DFT results

Calculations on tetragonal barium dicarbide with PBE yield a unit cell dimension a of 4.392 Å and a cell length c of 7.236 Å. In the lab, it shows a = 4.39, c = 7.05 Å.

With LAK, we obtain for YFe<sub>3</sub> in R-3m, #166 a unit cell dimension a of 5.330 Å and a cell length c of 25.078 Å. Measurements on it find a = 5.133, c = 24.6 Å (PuNi3 type).

Calculations on bowieite (dirhodium trisulfide) with r²SCAN-L yield a unit cell dimension a of 8.559 Å, a b-axis lattice constant of 6.039 Å and a cell length c of 6.194 Å. As measured, it has a = 8.462, b = 5.985, c = 6.138 Å (diffraction, on the paper's own axes).

Calculations on OsO2 in P42/mnm with PBE+D3 yield a unit cell dimension a of 4.485 Å and a cell length c of 3.200 Å. As measured, it has a = 4.51, c = 3.19 Å (tetragonal).